Calculated properties

r2SCAN+U run on ferrous fluoride in C2/m, monoclinic finished: mean atomic volume = 12.1 Å3/atom; vs expt.: FeF2 (P42/mnm): volume = 12.16 Å³/atom (diffraction)
r2SCAN+D4 run on (C4H8S2)(Br2) in P-1, triclinic finished: mean atomic volume = 13.1 Å3/atom
r²SCAN run on UWO6 in C2/c finished: mean atomic volume = 15.6 Å3/atom
r²SCAN run on Pd2CuCd in P4/mmm finished: magnetization M = 0.00 Bohr magnetons per atom
r²SCAN run on Mn2NiPd in I4/mmm, tetragonal finished: mean atomic volume = 13.3 Å3/atom
r2SCAN+U run on Ag3Ti2F14 in P-1, triclinic finished: formation enthalpy = -2.48 eV per atom
r²SCAN run on K2Ni2(SeO3)3 in R3m finished: highest magnetic moment on any atom = 1.66 μB, magnetisation μ0M = 0.00 T, energy by which FM order is favored over the best competing order = -10 meV per magnetic atom
vdW-DF-cx run on Pb2ZnTiO5 in P4mm, tetragonal finished: calculated band gap = 1.07 eV
r2SCAN+rVV10 run on InTeF7 in P1 finished: formation enthalpy = -2.44 eV per atom
r²SCAN run on Ag3In(PO4)2 in C2/m, monoclinic finished: magnetization M = 0.00 Bohr magnetons per atom
PBE+D3 run on tetrafluorosilane in I-43m, cubic finished: calculated band gap = 7.80 eV
r²SCAN run on Fe6Co9Cu in P4/mmm finished: absolute value of the spin polarization at EF = 26 %, energy by which FM order is favored over the best competing order = 218 meV per magnetic atom